Benchmark for K3Cu8S6 (C2/m)

Volume. In the lab it is 18.72 Å³/atom (diffraction). Calculations give 18.31 Å³/atom with r²SCAN.

Density. In the lab it is 4.24 g/cm³ (monoclinic, X-ray density). Calculations give 4.36 g/cm³ with r²SCAN.